According to vdW-DF-cx, β-FeB (space group Pnma) has a length of lattice vector a of 5.355 Å, a b-axis lattice constant of 2.940 Å and a lattice parameter c of 3.968 Å. Measurements on it find a = 5.502, b = 2.948, c = 4.06 Å (300 K, diffraction, on the paper's own axes).
At the HISS level, InSb<sub>2</sub>S<sub>4</sub>Cl (space group No. 12) (r2SCAN+rVV10 optimized structure) shows a calculated minimum direct energy gap of 2.56 eV. Experimentally, it has a band gap of 1.8 eV (UV-vis diffuse reflectance).
At the r2SCAN0 level, roquesite (copper indium disulfide) (r2SCAN-optimized structure) shows a calculated minimum direct energy gap of 2.06 eV. Experiment gives it a band gap of 1.5 eV (tetragonal, direct).
At the SCAN level, SbSeI (space group Pnma) shows a length of lattice vector a of 8.915 Å, a b-axis lattice constant of 4.150 Å and a lattice parameter c of 10.813 Å. As measured, SbSeI (Pnma) has a = 8.708, b = 4.131, c = 10.422 Å (on the paper's own axes).